InGa2As3 (P3m1), (11-20) surface, 8.4 Å film
functional: PBE
E_vac − E_VBM: 4.96 eV

TiWO5 (Pmn21), (100) surface, 7.6 Å film
functional: PBE
E_vac − E_VBM: 6.92 eV

anhydrite (CaSO4), (100) facet, 3.5 Å film
functional: LAK
E_vac − E_VBM: 7.50 eV

AlN, (11-20) film, about 11 Å thick
functional: PBEsol
E_vac − E_VBM: 5.84 eV

2H beta-GaSe, nanosheet, 1 layer
functional: PBE+D3
E_vac − E_VBM: 5.80 eV
expt.: GaSe (phase not stated): ionisation energy = 5.4 eV

(11-20) Sr2PH surface (P3m1, no. 156), 4.4 Å film
functional: HSE06
E_vac − E_VBM: 3.52 eV

(100) HfGeO4 surface (Cmmm, no. 65), 12.9 Å film
functional: vdW-DF2
E_vac − E_VBM: 8.05 eV

(001) scheelite ZrGeO4 surface, 7.9 Å film
functional: HSE06@PBE
E_vac − E_VBM: 8.83 eV

(100) ordered Mg0.2Zn0.8O surface (C2/m, no. 12), 8.7 Å film
functional: HSEsol
E_vac − E_VBM: 5.52 eV

(110) zinc blende Si0.5Ge0.5 surface, 3.9 Å film, hydrogen-capped
functional: PBEsol
E_vac − E_VBM: 4.97 eV

zinc-blende BP (F-43m), (110) surface, 16.0 Å film
functional: PBEsol
E_vac − E_VBM: 5.48 eV

(11-20) B2NP surface (R3m, no. 160), 5.8 Å film
functional: PBEsol
E_vac − E_VBM: 5.39 eV

NaAsF6, (001) slab, about 8 Å thick (on the ordered crystal's own axes), with Br for the outermost F
functional: LDA
E_vac − E_VBM: 7.59 eV

rhombohedral Sb2Se3 (R-3m, no. 166), nanosheet, 2 layers
functional: PBE+D3(BJ)
E_vac − E_VBM: 5.15 eV
expt.: Sb2Se3 (orthorhombic, Pbnm setting, Pnma): ionisation energy = 5.13 eV ((100) face, XPS valence band edge and secondary electron cut-off)

(010) HfSnO4 surface (P2_1/c, no. 14), 7.2 Å film
functional: PBE
E_vac − E_VBM: 7.54 eV

GeSb2SeTe3 (R3m, no. 160), nanosheet, 1 layer
functional: HSE06
remark: doubtful
E_vac − E_VBM: 5.25 eV